- rhombohedral LaCrO3: HSE (remark: not the ground state) theoretical VBM–CBM gap 3.6 eV; vs expt.: LaCrO3 (orthorhombic, Pnma): optical gap = 3.4 eV (optical measurement)
- SiSH2 (Cm, no. 8): SCAN+rVV10 average volume per atom 17 Å³/atom
- wulfenite (PbMoO4), at 9 gigapascals: rMS-RPBEl theoretical Eg^dir 2.458 eV
- WMo4 (C2/m): r²SCAN average volume per atom 16 Å³/atom
- YVO4 (I41/amd, no. 141): r²SCAN C33 319.2 GPa, C44 49.98 GPa, isotropic Poisson ratio (VRH) 0.332, speed of sound (longitudinal, polycrystalline) 7.077 km/s, transverse wave speed cT in a polycrystalline solid 3.552 km/s, Debye temperature from elastic wave velocities 500.1 K; vs expt.: C33 = 313.7 GPa (zircon, 300 K, ultrasonic), C44 = 48.2 GPa (zircon, 300 K, ultrasonic); YVO4 (I41/amd): Poisson's ratio = 0.33 (single crystal, Nd-doped)
- CuCo2Al3 (P4/mmm): GGA-PBEsol mean density of states in a window of roughly ±0.2 eV centred on EF 0.411 states/eV per atom, Hill shear modulus 100.3 GPa, Young's modulus (Voigt–Reuss–Hill average) 251.3 GPa, C11 275.9 GPa, C12 117.8 GPa, C13 128.1 GPa
- Ag3PO4 (P-3m1), +0.5% uniaxial strain along [11-20]: PET-OMAD-S (machine-learned potential) (remark: without LO-TO splitting) highest-frequency Γ mode without LO–TO splitting 967 cm⁻¹
- 1T-CrTe2 (P-3m1): HISS net magnetic moment μ 0.8 Bohr magnetons per atom; vs expt.: saturation moment per atom = 0.5667 μB
- Ti3Zn2Ga (P4/mmm): GGA-PBEsol bulk modulus B0 125 GPa
- WRh2Cu (Fmmm, no. 69): HSE average volume per atom 14 Å³/atom
- ordered Si0.5Sn0.25Ge0.25 (Cc, no. 9): GFN1-xTB (tight binding) Γ-point frequency of the computational cell's topmost phonon branch 475.7 cm⁻¹, formation energy referenced to the C2/c phases of SiGe and SiSn -99.54 meV per atom
- Nb2InB2 (Cmmm, no. 65): HSE formation enthalpy -0.5 eV per atom
- Na2AuBr (Fm-3m, no. 225): vdW-DF3-opt2 average volume per atom 24 Å³/atom
- RhB (P-6m2): BLYP average volume per atom 11 Å³/atom
- AsSeCl (P3m1, no. 156): r2SCAN+D3(BJ) hole effective mass (harmonic mean over directions) 0.843 m₀
- CaLaSi2 (Cmcm, no. 63), in the BaLaSi2 lattice: r2SCAN+D3(BJ) mean density of states in a window of roughly ±0.2 eV centred on EF 0.464 states/eV per atom
- Ba2CuAgCd2S5 (Cm, no. 8), ε_biax = +2.25% in the (001) plane: evGW0@PBEsol theoretical Eg^dir 1.650 eV
- Mg2ZnAl (P63/mmc, no. 194): GGA-PBEsol average volume per atom 19 Å³/atom
- Pd4Ni (Immm): rVV10 net magnetic moment μ 0.5 Bohr magnetons per atom
- Ti3InSi2 (P4/mmm, no. 123): PET-OMAD-S (machine-learned potential) (remark: without LO-TO splitting) highest-frequency Γ mode without LO–TO splitting 369 cm⁻¹
- SrIr2As2 (I4/mmm): GGA-PBEsol theoretical VBM–CBM gap 0.0 eV
- Ba2Li3Ge (R-3m, no. 166), in the Ba2Mg3Ge lattice: GGA-PBEsol mean density of states in a window of roughly ±0.2 eV centred on EF 1.095 states/eV per atom
- In3P2As (Cm): r²SCAN hole effective mass (harmonic mean over directions) 0.128 m₀
- CdAgPO4 (I-4, no. 82): GGA-PBEsol bulk modulus B0 65 GPa
- YLaPdCu (F-43m): r²SCAN average volume per atom 23 Å³/atom
- AgCuAl2S4 (I-42m, no. 121): DFT-LDA conduction-band effective mass 0.21 m₀
- Ca2ZnSnN (P4/mmm, no. 123), in the Ca2MgSnN lattice: GGA-PBEsol product of resistivity and electron mean free path along the c direction 10.64 10⁻¹⁶ Ω m²
- HfAuGa (F-43m, no. 216): WC formation enthalpy -0.5 eV per atom
- Cd2BeSSe2 (P3m1, no. 156): DD-RSH-CAM theoretical VBM–CBM gap 2.2 eV
- Al4GeSnO10 (Amm2, no. 38): HSE theoretical Eg^dir 5.470 eV
- Ge3SSeTe4 (P3m1, no. 156), in the Hf3SSeTe4 lattice: rev-vdW-DF2 mean density of states in a window of roughly ±0.2 eV centred on EF 0.717 states/eV per atom
- Ga2Al2N3P (P3m1, no. 156), ε_biax = +0.8% in the (0001) plane: HSE theoretical VBM–CBM gap 0.0 eV